Calculations on BaSrHf3S8 [Cm] with HSE06 yield a calculated band gap of 2.6 eV.
Calculations on the V-Ru compound V3Ru [Immm] (lattice fixed to that of Nb3Ru) with PBEsol yield a lowest optical phonon at the zone centre (negative if imaginary) of 104.7 cm⁻¹.
Calculations on gallium aluminum nitride (GaAl3N4) [Pm] with PBEsol yield a calculated smallest direct gap of 3.497 eV. Measurements on Al0.75Ga0.25N (alloy, wurtzite, P63mc) find a band gap of 5.25 eV (film, 300 K, deep-UV photoluminescence).
Calculations on In2PAs [P3m1] with r2SCAN+SOC yield a volume of 27 Å³/atom.